First-principles data

With Boltzmann equation in r²SCAN, we obtain for tetragonal TaAlO4 in I41md (temperature: 300) an isotropic average of the lattice thermal conductivity tensor at room temperature (Boltzmann transport, r2SCAN meta-GGA) of 10.88 W m⁻¹ K⁻¹, a smallest principal value of the lattice thermal conductivity tensor at room temperature from the Boltzmann transport equation with r²SCAN of 10.58 W m⁻¹ K⁻¹, a ratio of largest to smallest principal lattice thermal conductivity at room temperature from the phonon Boltzmann equation at the r²SCAN level of 1.04, a mean relative phonon linewidth at room temperature (BTE, r2SCAN) of 1.90 % and a r2SCAN BTE coherent share of κ_lat at room temperature of 4.44 %. When TaAlO4 (C2/m) is measured, the thermal conductivity is 3.9 W/(m K) (polycrystal, 94.5% dense, 298 K, laser flash with DSC heat capacity). Calculations on orthorhombic NbTlSe3 in P212121 (temperature: 300) with Boltzmann equation in r²SCAN+rVV10 yield an isotropic average of the lattice thermal conductivity tensor at room temperature (Boltzmann transport, r2SCAN meta-GGA) of 0.74 W m⁻¹ K⁻¹, a smallest principal value of the lattice thermal conductivity tensor at room temperature from the Boltzmann transport equation with r²SCAN of 0.35 W m⁻¹ K⁻¹, a ratio of largest to smallest principal lattice thermal conductivity at room temperature from the phonon Boltzmann equation at the r²SCAN level of 4.27, a mean relative phonon linewidth at room temperature (BTE, r2SCAN) of 5.00 % and a r2SCAN BTE coherent share of κ_lat at room temperature of 18.00 %. Calculations on tetragonal InNaTe2 in I-42d (temperature: 300) with Boltzmann equation in r²SCAN yield an isotropic average of the lattice thermal conductivity tensor at room temperature (Boltzmann transport, r2SCAN meta-GGA) of 0.73 W m⁻¹ K⁻¹, a smallest principal value of the lattice thermal conductivity tensor at room temperature from the Boltzmann transport equation with r²SCAN of 0.71 W m⁻¹ K⁻¹, a ratio of largest to smallest principal lattice thermal conductivity at room temperature from the phonon Boltzmann equation at the r²SCAN level of 1.04, a mode-averaged phonon linewidth normalized by frequency at room temperature with the r2SCAN meta-GGA of 4.8 % and a r2SCAN BTE coherent share of κ_lat at room temperature of 14.87 %. Calculations on cubic Be3MgO4 in P-43m (temperature: 300, grain: 20) with Boltzmann equation in r²SCAN yield an isotropic average of the lattice thermal conductivity tensor at room temperature (Boltzmann transport, r2SCAN meta-GGA) of 48.37 W m⁻¹ K⁻¹, a smallest principal value of the lattice thermal conductivity tensor at room temperature from the Boltzmann transport equation with r²SCAN of 48.37 W m⁻¹ K⁻¹, a ratio of largest to smallest principal lattice thermal conductivity at room temperature from the phonon Boltzmann equation at the r²SCAN level of 1.00, a mean relative phonon linewidth at room temperature (BTE, r2SCAN) of 0.69 %, a r2SCAN BTE coherent share of κ_lat at room temperature of 1.05 % and a r²SCAN κ_l,avg at room temperature and grain size d = 20 nm of 15.2 W m⁻¹ K⁻¹. Calculations on monoclinic Al2MgAg2Se5 in P21 (temperature: 300) with Boltzmann equation in r²SCAN+rVV10 yield an isotropic average of the lattice thermal conductivity tensor at room temperature (Boltzmann transport, r2SCAN meta-GGA) of 0.44 W m⁻¹ K⁻¹, a smallest principal value of the lattice thermal conductivity tensor at room temperature from the Boltzmann transport equation with r²SCAN of 0.37 W m⁻¹ K⁻¹, a ratio of largest to smallest principal lattice thermal conductivity at room temperature from the phonon Boltzmann equation at the r²SCAN level of 1.32, a mean relative phonon linewidth at room temperature (dispersion-corrected r2SCAN) of 4.9 % and a coherence fraction κ_C/(κ_P + κ_C) at room temperature in vdW-corrected r2SCAN of 47 %. Calculations on rhombohedral ScAuO2 in R-3m (temperature: 300) with Boltzmann equation in r²SCAN yield an isotropic average of the lattice thermal conductivity tensor at room temperature (Boltzmann transport, r2SCAN meta-GGA) of 17.51 W m⁻¹ K⁻¹, a smallest principal value of the lattice thermal conductivity tensor at room temperature from the Boltzmann transport equation with r²SCAN of 15.44 W m⁻¹ K⁻¹, a ratio of largest to smallest principal lattice thermal conductivity at room temperature from the phonon Boltzmann equation at the r²SCAN level of 1.40, a mean relative phonon linewidth at room temperature (BTE, r2SCAN) of 1.60 % and a r2SCAN BTE coherent share of κ_lat at room temperature of 1.00 %. With Boltzmann equation in r²SCAN, we obtain for monoclinic Zn2CdSb3 in P21/c (temperature: 300) an isotropic average of the lattice thermal conductivity tensor at room temperature (Boltzmann transport, r2SCAN meta-GGA) of 1.60 W m⁻¹ K⁻¹, a smallest principal value of the lattice thermal conductivity tensor at room temperature from the Boltzmann transport equation with r²SCAN of 1.27 W m⁻¹ K⁻¹, a ratio of largest to smallest principal lattice thermal conductivity at room temperature from the phonon Boltzmann equation at the r²SCAN level of 1.50, a mean relative phonon linewidth at room temperature (BTE, r2SCAN) of 4.76 % and a r2SCAN BTE coherent share of κ_lat at room temperature of 10.33 %. Calculations on orthorhombic GaSbO4 in Cmmm (temperature: 300) with Boltzmann equation in r²SCAN yield an isotropic average of the lattice thermal conductivity tensor at room temperature (Boltzmann transport, r2SCAN meta-GGA) of 33.10 W m⁻¹ K⁻¹, a smallest principal value of the lattice thermal conductivity tensor at room temperature from the Boltzmann transport equation with r²SCAN of 18.87 W m⁻¹ K⁻¹, a ratio of largest to smallest principal lattice thermal conductivity at room temperature from the phonon Boltzmann equation at the r²SCAN level of 2.36, a mean relative phonon linewidth at room temperature (BTE, r2SCAN) of 0.92 % and a r2SCAN BTE coherent share of κ_lat at room temperature of 0.72 %.